Calculated properties

Calculations on fluorite-type nickel disilicide (+2% axial strain along [111] at fixed cross-section) with GFN1-xTB (tight binding) yield an energy relative to the unstrained structure of 1.751 meV atom⁻¹ and a σ_uniaxial (tensile > 0) of 1.869 GPa.
With GFN1-xTB (tight binding), we obtain for NbW2MoS8 in Pmm2, #25 a V/N of 17.0 Å³/atom.
With SCAN, we obtain for Al4AsSb3 in I-42m, #121 (under biaxial strain of +1.2% in the (001) plane) a reciprocal of the direction-averaged inverse hole effective mass of 0.194 m_0, an energy relative to the unstrained structure of 2.262 meV atom⁻¹ and a direction-averaged in-plane stress σip (positive for tension) of 1.096 GPa.
With DFT-PBEsol, we obtain for InGaN2 in Cm, #8 (under uniaxial strain of -0.5% in the [001] direction) a d_max from Ga to its first coordination shell of 1.999 Å and a ⟨ε⊥⟩ of 0.160 %.
Calculations on Ga5PAs4 in R3m with PET-OMat-S (machine-learned potential) yield a V/N of 23.2 Å³/atom.
With DFT-PBE, we obtain for MnFe2Co2 in Fmmm, #69 a d_max from Mn to its first coordination shell of 2.446 Å.
With DFT-PBEsol, we obtain for cubic strontium titanium oxide in Pm-3m, #221 (under biaxial strain of +0.75% in the (001) plane) a calculated E_gap of 1.77 eV. Experiment gives unstrained SrTiO3 (Pm-3m) a band gap of 3.2 eV (bulk).
Calculations on B2 RuAl in Pm-3m with optB88-vdW yield a N(E) within ~0.2 eV of EF of 0.815 states/eV per atom, a mean magnitude of the group velocity on the Fermi surface of 5.466 10⁵ m/s, a Voigt–Reuss–Hill shear modulus of 101.7 GPa, a Hill-averaged Young's modulus of 260.6 GPa, a C11 of 312.0 GPa and a C12 of 142.5 GPa. When it is measured, the shear modulus is 106 GPa (polycrystal, experimental column of Table 8) and the Young's modulus is 267 GPa.
With SevenNet-l3i5 (machine-learned potential), we obtain for Ru3Rh2 in C2/m, #12 a formation energy of 0.00 eV per atom.
With GFN1-xTB (tight binding), we obtain for Al7P4As3 in R3m, #160 a V/N of 21.5 Å³/atom.
With MACE-MPA-0 (machine-learned potential), we obtain for GeSi3 in Cm, #8 (under uniaxial strain of -2% in the [001] direction) an energy relative to the unstrained structure of 2.613 meV atom⁻¹ and a σ_uniaxial (tensile > 0) of -1.834 GPa.
With r²SCAN+rVV10, we obtain for Bi2SbGaTe6 in Cm, #8 (under biaxial strain of -0.75% in the (100) plane) (remark: doubtful) a N(E) within ~0.2 eV of EF of 0.114 states/eV per atom.